Calculated properties

InScO₃ (11-20) (No. 156), 10.1 Å thick film by PBEsol -> computed smallest direct gap 1.823 eV
In₂Al₂BAs₅ (010) (No. 8), 4.0 Å thick film by LDA -> computed smallest direct gap 1.594 eV
wurtzite Si₀.₅Ge₀.₅ (11-20), 11.9 Å slab, dangling bonds saturated with H by HSE06@PBE -> computed smallest direct gap 2.049 eV
GeSc₂SeTe₃ (No. 44) by HSE06 -> computed smallest direct gap 1.047 eV
ordered WS₁.₅Se₀.₅ (No. 6), 2D sheet, 2-layer by HSE06@PBE -> computed smallest direct gap 2.026 eV
HgInAlO₄ (11-20) (No. 160), 6.7 Å thick film by PBEsol+D3(BJ) -> computed smallest direct gap 1.044 eV
theta-Al2O3 (C2/m), (100) surface, 5.8 Å film by BLYP -> computed smallest direct gap 4.392 eV [observed: bulk Al2O3 (α (sapphire), R-3c): band gap 8.8 eV]
chalcopyrite AgInSe2 (I-42d) by PBE+D3 (remark: doubtful: the gap is so narrow that the bands may be crossed or inverted) -> computed smallest direct gap 0.114 eV [observed: band gap 1.18 eV]
wurtzite AlN (11-20), 9.4 Å thick film by HSE06 -> computed smallest direct gap 4.167 eV [observed: bulk AlN (2H, P63mc): band gap 6.05 eV (direct)]
Sn₃S₂Se₄ (No. 12), 2D sheet, 1 monolayer by HSE06@PBE -> computed smallest direct gap 1.432 eV
zincblende ZnSe (110) (No. 216), 12.0 Å thick film by GLLB-SC -> computed smallest direct gap 3.048 eV [observed: bulk ZnSe (F-43m): band gap 2.6 eV (0 K)]
scheelite-type NaO₄I (001) (No. 88), 14.7 Å thick film by PBE -> computed smallest direct gap 2.409 eV
ordered W₀.₅Mo₀.₅O₃ (No. 6), 2D sheet, 1 monolayer by PBE -> computed smallest direct gap 2.106 eV
zincblende AlAs (110), 10.0 Å thick film by HSEsol -> computed smallest direct gap 1.917 eV [observed: bulk AlAs (zinc blende, F-43m): smallest direct gap 2.9 eV (photoresponse of surface barrier contact)]
AgCuO (100) (No. 95), 8.8 Å thick film by HSEsol -> computed smallest direct gap 0.672 eV
Ga2PSb, (11-20) film, about 8 Å thick, with Bi for the outermost Sb by HSEsol -> computed smallest direct gap 1.672 eV
orthorhombic CaBr₂ (001), 6.5 Å thick film by HSE06 -> computed smallest direct gap 5.246 eV
WSBr (001) (No. 216), 15.1 Å thick film by HSE06@PBE -> computed smallest direct gap 1.424 eV
SnF4 (I4/mmm), sheet, 4 layers by r²SCAN+rVV10 -> computed smallest direct gap 4.389 eV
matlockite PbFCl by HSE06@PBE -> computed smallest direct gap 4.526 eV [observed: optical gap 4.59 eV (single crystal, transmission edge)]
MgBe₃O₄ (010) (No. 8), 7.1 Å thick film by PBEsol+D3(BJ) -> computed smallest direct gap 4.272 eV
ordered Sn₀.₅Ge₀.₅O₂ (100) (No. 65), 6.5 Å thick film by PBE -> computed smallest direct gap 1.065 eV
AgGaSbCl (11-20) (No. 160), 8.7 Å thick film by HSE06+D3(BJ) -> computed smallest direct gap 2.297 eV
ordered Hg₀.₅Zn₀.₅Se (11-20) (No. 160), 6.2 Å thick film by HSE06 -> computed smallest direct gap 2.038 eV
AlCl3 (C2/m), sheet, 1 layer by HSE06@PBE -> computed smallest direct gap 7.121 eV
2H-SnS₂ (No. 164), 2D sheet, 4-layer by LDA -> computed smallest direct gap 1.572 eV [observed: bulk SnS2 (P-3m1): smallest direct gap 2.88 eV (optical measurement)]
ordered HfS₀.₅Se₁.₅ (No. 164) by r²SCAN+D3(BJ) -> computed smallest direct gap 0.997 eV [observed: HfS0.5Se1.5 (alloy, P-3m1): band gap 1.35 eV (300 K, optical absorption edge)]
ordered Hf₀.₅Zr₀.₅S₂ (No. 12), 2D sheet, 2-layer by PBEsol -> computed smallest direct gap 0.936 eV
In3As2Sb (P3m1), (11-20) surface, 4.4 Å film by PBE -> computed smallest direct gap 1.679 eV
Ge₂Al₂S₅ (No. 164), 2D sheet, 1 monolayer by rev-vdW-DF2 (remark: doubtful: the gap is so narrow that the bands may be crossed or inverted) -> computed smallest direct gap 1.130 eV
rutile MgF₂ (100), 7.0 Å thick film by HSE06@PBE -> computed smallest direct gap 8.664 eV [observed: bulk MgF2 (P42/mnm): band gap 12.4 eV (reflectance)]
GaAl₂SbAs₂ (100) (No. 119), 8.4 Å thick film by r2SCAN -> computed smallest direct gap 1.326 eV